First-principles data

DFT-r2SCAN run on AuV2Ge [P-1] finished: average volume per atom = 15.0 Å^3/atom
DFT-r2SCAN run on Fe2MgSr [I4/mmm] finished: average volume per atom = 24.1 Å^3/atom
DFT-r2SCAN run on Fe2AgNaS4 [Pc] finished: average volume per atom = 21.9 Å^3/atom
DFT-r2SCAN run on FeBaTe3 [Cmce] finished: average volume per atom = 35.8 Å^3/atom
DFT-r2SCAN run on Ga2Hf2N [P3] finished: average volume per atom = 15.1 Å^3/atom
r2SCAN+rVV10 run on Sn2ZrO6 [Pbcn] finished: average volume per atom = 12.2 Å^3/atom
DFT-r2SCAN run on Hf3Si5 [Cmcm] finished: average volume per atom = 16.7 Å^3/atom
DFT-HSE06 run on InTlCs2S4 [C2] finished: average volume per atom = 37.4 Å^3/atom
r2SCAN+rVV10 run on Y2MnBBi [C2] finished: average volume per atom = 21.5 Å^3/atom
r2SCAN+rVV10 run on chromium monotelluride [P4/nmm] finished: average volume per atom = 28.9 Å^3/atom [experiment: CrTe (P63/mmc): volume = 21.31 Å³/atom (diffraction)]
DFT-r2SCAN run on ZrTi2Nb2N5 [R-3m] finished: average volume per atom = 10.5 Å^3/atom
r2SCAN+rVV10 run on KP3I4 [P-1] finished: average volume per atom = 35.1 Å^3/atom
r2SCAN+rVV10 run on MoSi2O7 [P63/mmc] finished: average volume per atom = 15.4 Å^3/atom
DFT-r2SCAN run on CaAs2Se4 [C2/c] finished: average volume per atom = 28.0 Å^3/atom
DFT-r2SCAN run on wurtzite cadmium(II) oxide finished: average volume per atom = 16.2 Å^3/atom [experiment: CdO (Fm-3m): volume = 12.94 Å³/atom (diffraction)]
r2SCAN+U+rVV10 run on TiCoYI7 [P2/c] finished: average volume per atom = 36.5 Å^3/atom
r2SCAN+U run on CrSc5Fe3Cu3O15 [P31m] finished: average volume per atom = 11.8 Å^3/atom
DFT-r2SCAN run on ZrAlLaO5 [P-1] finished: average volume per atom = 13.7 Å^3/atom
DFT-r2SCAN run on MgHf2Ta2C2 [Cm] finished: average volume per atom = 16.0 Å^3/atom
r2SCAN+rVV10 run on V2MnCo3 [P-3m1] finished: average volume per atom = 11.8 Å^3/atom
DFT-r2SCAN run on Li3GeS2 [R-3m] finished: average volume per atom = 17.7 Å^3/atom
r2SCAN+U run on Fe2O5As [C2/c] finished: average volume per atom = 12.0 Å^3/atom
r2SCAN+rVV10 run on Pb5O4 [Pmmn] finished: average volume per atom = 21.2 Å^3/atom
DFT-HSE06 run on SrSnTa2O7 [Ima2] finished: average volume per atom = 13.6 Å^3/atom